Formula & Space group & System & Functional & Remark & Result & lab value \\
\hline
ordered In$_{0.8}$Al$_{0.2}$Sb & Cm & - & DFT (PBEsol) & - & calculated VBM–CBM gap 0.00 eV & - \\
Sn$_2$PbGe$_8$Si$_3$ & Cm & - & DFT (PBE) & - & formation energy from the elements 0.10 eV per atom & - \\
α-AuSe & - & nanosheet, 1 layer & PBE+D3(BJ) & - & average DOS within approximately ±0.2 eV of the Fermi level 0.160 states/eV per atom & - \\
HfWO$_4$ & Cmmm & (010) slab, 14.0 Å film & DFT (PBE) & - & mean nearest-neighbor separation 2.012 Å; extent of the slab's atomic coordinates along the surface normal 13.18 Å; minimum interatomic distance 1.911 Å & - \\
SeS & P4/mmm & - & PBEsol+D3(BJ) & - & average DOS within approximately ±0.4 eV of the Fermi level 0.475 states/eV per atom & - \\
ordered Ge$_{0.5}$Si$_{0.5}$O$_2$ & Cmmm & neutral vacancy on the Ge sublattice (VGe), 24-atom cell & DFT (PBEsol) & doubtful: the moment doesn't fit the electron count, so bands are partly filled on this k-mesh & net spin magnetic moment per cell 3.123 μ_B; highest spin magnetic moment among all atomic sites 0.383 μ_B & - \\
Pb$_2$ZrTiO$_6$ & P4mm & - & DFT (r2SCAN) & - & calculated largest energy gap near the Fermi level 2.076 eV; calculated ε(lowest unoccupied) − ε(highest occupied) 2.076 eV & - \\
α-SnO & P4/nmm & nanosheet, 4 layers & PBE+rVV10L & - & E$_{vac}$ − E$_{CBM}$ 4.01 eV & SnO (P4/nmm): electron affinity = 3.8 eV (printed film about 4 nm thick, UPS) \\
PtAg3Cu4 & R3m & (11-20) surface, 6.8 Å film & DFT (LDA) & doubtful: it includes the strain energy of another functional's geometry & specific surface energy 1.87 J m-2 & - \\
PtPdGe$_2$ & Pmc2$_1$ & (010) slab, 12.3 Å film & BLYP & - & E$_{vac}$ − E$_F$ 4.31 eV & - \\
Ba$_3$GaN$_3$ & P6$_3$/m & (0001) slab, 11.4 Å film & DFT (PBEsol) & - & E$_{vac}$ − E$_{CBM}$ 2.25 eV & - \\
TaMoN2 & P3 & neutral Ta vacancy (3-fold site), 36-atom cell, from the pure elements & DFT (r2SCAN) & - & E$_f$ 2.22 eV & - \\
ScZrGa$_2$Ge$_2$ & Amm2 & - & DFT (r2SCAN) & - & lattice parameter along the a axis 3.967 Å; b-axis length 3.892 Å; lattice constant c 13.90 Å; ρ 6.514 g/cm3; mean nearest-neighbor separation 2.792 Å; minimum interatomic distance 2.779 Å & - \\
Ge$_6$Si & Cm & - & DFT (PBE) & - & calculated ε(lowest unoccupied) − ε(highest occupied) 0.027 eV & - \\
NbCo3 & P63/mmc & (0001) surface, 6.2 Å film & DFT (PBEsol) & doubtful: it includes the strain energy of another functional's geometry & specific surface energy 3.01 J m-2 & - \\
SrPbTi2O6 & P4mm & - & DFT (PBE) & - & calculated largest energy gap near the Fermi level 1.798 eV; calculated ε(lowest unoccupied) − ε(highest occupied) 1.798 eV & Pb0.5Sr0.5TiO3 (alloy): optical gap = 3.55 eV (film) \\
Zr$_2$TaC$_3$ & P$\bar{3}$m1 & - & DFT (r2SCAN) & - & formation energy from the elements -0.99 eV per atom & - \\
edgarbaileyite (Hg$_6$Si$_2$O$_7$) & - & Ge replacing Si (GeSi), 1 in 4 & HSE06@PBE & - & calculated largest energy gap near the Fermi level 2.141 eV; calculated ε(lowest unoccupied) − ε(highest occupied) 2.141 eV & - \\
ordered Mg$_{0.75}$Cd$_{0.25}$F$_2$ & P2/m & neutral vacancy on the F sublattice (VF) (site 3 of 4), 24-atom cell & DFT (r2SCAN) & - & average outward relaxation of the first-neighbor shell around the defect 0.001 Å; maximum atomic displacement in the host lattice 2.681 Å & - \\
Cu$_2$AlGaSe$_4$ & I$\bar{4}$ & - & MACE-MPA-0 (machine-learned potential) & - & mixing energy relative to CuAlSe$_2$ and CuGaSe$_2$ in the I$\bar{4}$2d structure -1.045 meV per atom & - \\
BaSr$_3$O$_2$I$_4$ & Cm & - & DFT (PBE) & - & ρ 4.547 g/cm3; mean nearest-neighbor separation 2.818 Å; lattice parameter along the a axis 15.13 Å; b-axis length 6.628 Å; lattice constant c 7.775 Å; β (conventional cell) 118.3 ° & - \\
gamma-Ni & - & - & DFT (r2SCAN) & - & average DOS within approximately ±0.4 eV of the Fermi level 1.193 states/eV per atom; spin polarisation in the vicinity of the Fermi level -77.14 %; highest spin magnetic moment among all atomic sites 0.732 μ_B & ordered moment = 0.6 μB (fcc, for Ni, 0 K, neutron diffraction) \\
Th$_3$Co$_3$Sn$_2$Pb & Amm2 & - & DFT (r2SCAN) & - & atomic volume 21.4 Å³/atom & - \\
Nb$_2$CN & R$\bar{3}$m & (11$\bar{2}$0) slab, 7.8 Å film & PET-OMAD-S (machine-learned potential) & - & specific surface energy 2.88 J m-2 & - \\
Rb$_2$PdTe$_2$ & Immm & (100) slab, 5.9 Å film & DFT (LDA) & - & E$_{vac}$ − E$_F$ 3.31 eV & - \\
LiMg$_2$Ga & Fm$\bar{3}$m & (110) slab, 4.6 Å film & PET-OMAD-S (machine-learned potential) & - & specific surface energy 0.61 J m-2 & - \\
ordered GaP$_{0.4}$As$_{0.6}$ & Imm2 & (100) slab, 7.9 Å film & DFT (r2SCAN) & - & ionisation energy 5.36 eV & - \\
epsilon-TaN & P$\bar{6}$2m & (10$\bar{1}$0) slab, 7.5 Å film & DFT (PBE) & - & average DOS within approximately ±0.2 eV of the Fermi level 0.381 states/eV per atom & - \\
wurtzite AlP & P63mc & (11-20) surface, 9.7 Å film & hybrid DFT (HSE06) & - & E$_{vac}$ − E$_{CBM}$ 3.69 eV & - \\
tetragonal HfO$_2$ & - & (100) slab, 3.6 Å film & DFT (r2SCAN) & - & ionisation energy 6.47 eV & - \\
PbSb2O6 & P-31m & - & DFT (r2SCAN) & - & atomic volume 14.7 Å³/atom & volume = 14.54 Å³/atom (diffraction) \\
Al$_5$InPAs$_5$ & Pm & - & DFT (PBEsol) & - & formation energy from the elements -0.40 eV per atom & - \\